Calculated properties

| compound | space group | case | theory | remark | result | experimental value |
|---|---|---|---|---|---|---|
| Al1 Au2 Zr3 | Fd-3m, No. 227 | - | r2SCAN | - | colour parameter a* 2 | - |
| Mn4 Ru1 Ta1 | F-43m, No. 216 | - | r2SCAN | - | Θ_CW -1640 K | - |
| As2 Bi1 Sr5 | I4/mcm, No. 140 | - | r²SCAN+rVV10 | - | heat of formation -1.25 eV per atom | - |
| film of Ni(110) (Fm-3m) on Cu2O(110) (Pn-3m) | - | - | r²SCAN+rVV10 | this method failed a lab check: work of separation | W_sep 2.69 J/m^2 | - |
| Al1 Li4 Mg1 Pt2 | P-4m2, No. 115 | - | r2SCAN | - | principal component of the electric field gradient at the platinum site 6.66 ×10²¹ V/m²; (V_xx − V_yy)/V_zz at the Pt site 0.73 | - |
| Ag1 F6 H1 Mn1 | P1, No. 1 | - | r²SCAN+U shifted to the HSE06 gap | - | α at 589 nm (direct transitions only) 26 per μm | - |
| body-centered cubic K | - | - | vdW-DF2 | - | K_0 4 GPa | bulk modulus = 3.2 GPa (experimental value quoted from Kittel's table) |
| Bi3InO7 | C2221 | - | r²SCAN with spin–orbit coupling | The undoped crystal's own electrons and holes change the coefficient by 10 μV/K or more up to 10¹⁹ per cm³ at 300 K, up to 10²⁰ at 600 K and up to 10²¹ at 900 K, and the second set's often at heavier doping and lower temperature too. Those values hang on the gap, and on giving electrons and holes the same relaxation time. r2SCAN usually makes a gap too narrow. HSE06 gives these bands a gap of 0.39 eV | intrinsic thermopower at 300 K -162 μV K⁻¹ | - |
| Ca1 Ge2 Ir1 Rh1 | I-4m2, No. 119 | - | r2SCAN | - | principal component of the electric field gradient at the iridium site 3.04 ×10²¹ V/m²; (V_xx − V_yy)/V_zz at the Ir site 0.00; Ir NQCC (absolute value) 59.9 MHz; highest-frequency Ir NQR line 30.0 MHz | - |
| scheelite-type YVO4 | - | point defect Mo_V, defect formation energy minimized over growth conditions | r²SCAN with HSE06 band edges | further charges may be stable | ΔE_f(q = +1) with the Fermi energy at the VBM -3.29 eV; ΔE_f(q = 0) with the Fermi energy at the VBM 0.21 eV | - |
| Te3 Ti2 | R-3, No. 148 | - | r²SCAN with spin–orbit coupling | - | magnetocrystalline anisotropy coefficient -0.061 MJ/m³; magnetic anisotropy ΔE -0.032 meV per magnetic atom | - |
| C4 Ca2 Co3 Fe2 | Fmmm, No. 69 | - | r²SCAN with spin–orbit coupling | - | orbital magnetic moment of iron with spins along c 0.006 Bohr magnetons | - |
| ordered CdSe0.25S0.75 | R3m, No. 160 | point defect Se_i, defect formation energy minimized over growth conditions | r²SCAN+rVV10 with HSE06 band edges | - | ΔE_f(q = +1) with the Fermi energy at the VBM 1.38 eV | - |
| Ag1 As1 Se2 | R-3m, No. 166 | r2SCAN-optimized structure | G₀W₀@r²SCAN, plus r²SCAN's shift by spin-orbit coupling | - | calculated smallest valence-to-conduction band separation at the same k-point 1.08 eV | Ag1 As1 Se2 (rocksalt (B1), Fm-3m): band gap = 0.9 eV |
| Al11 N1 O15 | P1, No. 1 | point defect O_N, defect formation energy minimized over growth conditions | r²SCAN with HSE06 band edges | further charges may be stable | formation energy ΔE_f with the Fermi level at the center of the bandgap -1.13 eV | - |
| Au1 Nb2 S6 | C2/m, No. 12 | 197Au Mössbauer parameters | r²SCAN+rVV10 | - | quadrupolar splitting for Au 1.61 mm/s; principal component of the electric field gradient at the gold site 15.1 ×10²¹ V/m²; (V_xx − V_yy)/V_zz at the Au site 0.22 | - |